otavite (cadmium carbonate) (No. 167) by LDA -> calculated energy gap 2.82 eV
scrutinyite-type tin dioxide by PBEsol+U -> calculated energy gap 0.71 eV [experimental value: SnO2 (Pbcn): band gap 3.74 eV (film, optical transmission)]
SrHfSb₆ (No. 8), at p = 6 GPa by PBEsol -> calculated energy gap 0.00 eV
GaBAs₂ (No. 187), constrained to the GaBP₂ lattice by HSE06 -> calculated energy gap 0.83 eV